When InNb3 (Pm-3n) is calculated with DFT (PBE), the calculated bandgap is 0.00 eV. Experiment gives it a band gap of 0 eV (a metal, no gap).

When a sheet of InSe (two layers, turned 180°, Se over a hollow) is calculated with HSE06 hybrid DFT, the E_vac − E_CBM is 4.30 eV.

When a freestanding sheet of Bi2SSe2 is calculated with HSE06+D3(BJ), the E_vac − E_VBM is 6.42 eV.

When a freestanding sheet of GaSe (two layers, turned 180°, Se over Ga) is calculated with vdW-DF-cx, the E_vac − E_VBM is 5.46 eV.

We ran PBE+D3 on a freestanding sheet of BiSbTe3 and found that its ΔEf is -0.11 eV atom⁻¹.

We ran DFT (PBEsol) on Zr3O (P6_322, no. 182) and found that its atomic volume is 17.4 Å³/atom. In experiments on Zr3O (R-3c), the volume is 17.83 Å³/atom (diffraction).

When CdHgZn2Se2Te2 (Pmm2) (2 + 2 superlattice) is calculated with PET-OMat-S+D3(BJ) (machine-learned potential), the atomic volume is 28.5 Å³/atom.

When WGeSi (Cmcm, no. 63) is calculated with PET-OMat-S (machine-learned potential), the atomic volume is 14.5 Å³/atom.

We ran PBE0@PBE on Cd2SSe (P3m1) and found that its calculated bandgap is 2.31 eV.

When ferroelectric LiNbO3 (R3c, no. 161) is calculated with HSE06@PBE, the calculated bandgap is 5.45 eV. In the lab, it shows an optical gap of 3.85 eV (optical absorption).

We ran DFT (PBE) on ordered Al0.5Ga0.5P0.25As0.5Sb0.25 (Amm2, no. 38) (1 + 1 superlattice) (remark: doubtful: the gap is so narrow that the bands may be inverted) and found that its average electron effective mass is 0.07 m_0.

We ran DFT-LDA on NaLiZn3Te4 (F-43m) (2 + 2 superlattice) and found that its average electron effective mass is 0.11 m_0.